DFT results

Task: estimate the HISS result for CsK3H4 (space group I4/mmm) (+1.6% biaxial strain in the (001) plane).
Answer: theoretical bandgap energy 3.99 eV

Q: What does SCAN give for Zr4PdAg (space group P4/mmm)?
A: The theoretical bandgap energy is 0.00 eV.

Task: estimate the PBEsol+U result for SrCrF6 (space group P312).
Answer: me* 4.84 m₀

Task: estimate the PET-OMAD-S (machine-learned potential) result for VAu (space group P21/m).
Answer: E_f -0.02 eV atom⁻¹

Q: What does PBEsol+DMFT give for Ta2NbPt (space group P4/mmm)?
A: The theoretical bandgap energy is 0.00 eV.

Q: What does HISS give for CuAlF6 (space group R-3)?
A: The largest on-site spin moment is 1.427 μ_B.

Task: estimate the MS-B86bl result for NaBiW2O8 (space group I-4).
Answer: E_f -1.81 eV atom⁻¹

Q: What does DFT-PBEsol give for ordered Sn0.5Ge1.5C (space group P3m1) (external pressure of 5 GPa) (remark: without LO-TO splitting)?
A: The highest-frequency Γ mode without LO–TO splitting is 667 cm^-1.

Task: estimate the DFT-r2SCAN result for RuCu3 (space group Pmmm).
Answer: volumetric mass density 9.979 g cm⁻³, mean NN distance 2.486 Å, unit-cell edge length a 2.486 Å, lattice parameter b 3.718 Å, cell length c 5.252 Å and mean Cu-site bond distance (CN = 12) 2.576 Å

Task: estimate the MACE-MPA-0 (machine-learned potential) result for MgRuSn2O6 (space group C2/m).
Answer: V/N 12.1 A^3/atom

Task: estimate the DFT-HSE06 result for In3Ga2P3As2 (space group Imm2) (biaxially strained by +1% in the (001) plane).
Answer: V/N 24.8 A^3/atom

Task: estimate the PET-OMAD-S (machine-learned potential) result for MgSc2Au (space group Fm-3m) (remark: without LO-TO splitting).
Answer: highest-frequency Γ mode without LO–TO splitting 277 cm^-1

Task: estimate the SevenNet-0 (machine-learned potential) result for BaCuSn (space group P-6m2).
Answer: incompressibility 39 GPa

Q: What does HISS+SOC give for Na2CaHfTe4 (space group P2/m) (-2.4% biaxial strain in the (001) plane)?
A: The V/N is 29.7 A^3/atom.

Task: estimate the DFT (LDA) result for Al3P2Sb (space group I-4m2) (biaxially strained by -1% in the (001) plane).
Answer: strain energy Es 1.660 meV per atom and average in-plane normal stress (+ tensile, − compressive) -1.149 GPa

Q: What does DFT-PBEsol give for Ti3N4 (space group Pnma) (remark: doubtful: differences from other cells or methods may come from unequal k-meshes, smearings or other settings; without LO-TO splitting)?
A: The highest-frequency Γ mode without LO–TO splitting is 788 cm^-1.

Q: What does PET-OMat-S (machine-learned potential) give for Ga4AlSb2As3 (space group R3m)?
A: The E_f is -0.23 eV atom⁻¹.

Task: estimate the r2SCAN+rVV10 result for SrRu2O6 (space group P-31m) (biaxially strained by -1.6% in the (10-10) plane).
Answer: V/N 13.1 A^3/atom

Q: What does DFT-r2SCAN give for Bi2WO6 (space group Aea2)?
A: The lowest optical-branch frequency at the BZ center (negative for an imaginary mode) is -35.08 cm^-1, the average high-frequency dielectric constant is 5.659 and the directionally averaged long-wavelength refractive index is 2.379.

Q: What does DFT-HSE06 give for CaRh2Zn2B (space group P4/mmm)?
A: The incompressibility is 119 GPa.

Q: What does MACE-MPA-0 (machine-learned potential) give for BaTl2S2Se2 (space group Cccm)?
A: The lowest optical-branch frequency at the BZ center (negative for an imaginary mode) is 25.00 cm^-1.

Task: estimate the GFN1-xTB (tight binding) result for fcc Ir (space group Fm-3m) (ε_[110] = +0.8%, uniaxial).
Answer: V/N 15.3 A^3/atom
When unstrained Ir (Fm-3m) is measured, the volume is 14.15 Å³/atom (diffraction).

Q: What does DFT-r2SCAN give for Sc2AlN3 (space group I4/mmm) (ε_[001] = +2.25%, uniaxial)?
A: The strain energy Es is 5.001 meV per atom and the uniaxial stress (tension positive) is 6.701 GPa.

Q: What does AM05 give for Ba2OsBiO6 (space group R-3) (external pressure of 6 GPa) (remark: not the ground state)?
A: The V/N is 14.6 A^3/atom.

Q: What does DFT-PBEsol give for ordered MgS0.2Se0.8 (space group Immm) (remark: doubtful)?
A: The me* is 0.29 m₀.

Task: estimate the SCAN+rVV10 result for FrLuSe2 (space group R-3m).
Answer: theoretical minimum direct band gap 2.361 eV

Task: estimate the DFT-r2SCAN result for Mg2ZnSTe2 (space group Imm2).
Answer: me* 0.22 m₀

Task: estimate the PET-MAD-S 1.6 (machine-learned potential) result for Y2Se3 (space group R-3c).
Answer: V/N 29.0 A^3/atom

Task: estimate the r2SCAN+D3(BJ) result for InNH2 (space group P3m1).
Answer: volumetric mass density 4.250 g cm⁻³, mean NN distance 1.386 Å, unit-cell edge length a 3.547 Å, cell length c 4.693 Å and first-shell ⟨d⟩ at the In site 1.751 Å

Task: estimate the DFT-HSE06 result for Mg3Y6Cu2Ni (space group Cmmm) (+1% biaxial strain in the (010) plane).
Answer: mean density of states in a window of roughly ±0.4 eV centred on EF 0.560 states/eV per atom

Q: What does AFQMC give for K2ZnGeO4 (space group I-4)?
A: The cohesive energy per atom is 4.195 eV atom⁻¹.

Q: What does DFT-PBEsol give for Ta3Ru (space group Fm-3m) (in the unit cell of Ta3Nb)?
A: The electron-phonon coupling constant λ is 0.288 and the mean free path of electrons at 300 K is 9.989 nm.